DFT results

When CdSc2S4 (Fd-3m) is measured, the band gap is 2.3 eV (spinel).
Task: estimate the revPBE+D3 result for CdSc₂S₄ (space group Fd3̄m).
Answer: calculated E_g^dir 0.97 eV

Q: What does DFT-r2SCAN give for cubic thallium cadmium sulfate?
A: The calculated E_g^dir is 5.09 eV.

Task: estimate the DD-r2SCANH with spin-orbit coupling result for Ba2ZnV2O8 (space group P21/c) (on the r2SCAN structure).
Answer: calculated E_g^dir 6.50 eV

As measured, Tl4PbTe3 (I4/mcm) has a band gap of 0.19 eV (tetragonal, single crystal, ellipsometry / UV-vis diffuse reflectance).
Q: What does GLLB-SC give for Tl₄PbTe₃ (space group I4/mcm) (after r2SCAN+rVV10 structural relaxation)?
A: The calculated E_g^dir is 0.57 eV.

Task: estimate the G0W0 from PBE result for Ba3Bi2TeO9 (space group P-3c1) (on the r2SCAN structure).
Answer: calculated E_g^dir 3.55 eV

Task: estimate the HSE06, corrected for spin-orbit coupling result for phenacite-type lithium tungsten oxide.
Answer: calculated E_g^dir 6.91 eV

Experimentally, CaTaO2N (alloy, Pnma) has a band gap of 2.44 eV.
Task: estimate the DFT (LDA) result for calcium tantalum oxynitride (CaTaO₂N) (space group Pmc2₁).
Answer: calculated E_g^dir 1.55 eV

Task: estimate the MS2 result for β-beryllium iodide.
Answer: calculated E_g^dir 4.65 eV

Q: What does HSE06, corrected for spin-orbit coupling give for Pb₂NbO₂(SeO₃)₂Cl (space group P2₁)?
A: The calculated E_g^dir is 3.81 eV.

Experimentally, Bi4Si3O12 (I-43d) has an optical gap of 4.35 eV (single crystal, transmission cut-off wavelength).
Q: What does r2SCAN0 give for eulytine (bismuth orthosilicate)?
A: The calculated E_g^dir is 6.58 eV.

Q: What does revPBE give for lawsonite (CaAl₂Si₂O₇(OH)₂·H₂O) (space group Cmcm)?
A: The calculated E_g^dir is 5.11 eV.

Task: estimate the r2SCAN0 result for jadarite NaLiHSiB₃O₈.
Answer: calculated E_g^dir 8.36 eV

Experiment gives Na2In2GeSe6 (Cc) a band gap of 2.47 eV (powder, UV-vis-NIR diffuse reflectance).
Task: estimate the HSEsol result for Na₂In₂GeSe₆ (space group Cc).
Answer: calculated E_g^dir 2.41 eV

In experiments on Cs2NaFeCl6 (Fm-3m), the optical gap is 2.48 eV (at 90 K, by optical absorption, on a single crystal).
Task: estimate the G0W0 from r2SCAN+U result for elpasolite cesium sodium iron chloride (r2SCAN+U+rVV10 relaxed structure).
Answer: calculated E_g^dir 4.31 eV

Q: What does B3LYP give for monazite-type europium(III) phosphate?
A: The calculated E_g^dir is 2.76 eV.

In the lab, ThOS (P4/nmm) shows a band gap of 2.22 eV (single crystal, single-crystal optical absorption).
Task: estimate the HSEsol result for thorium oxysulfide (ThOS) (space group P4/nmm).
Answer: calculated E_g^dir 1.83 eV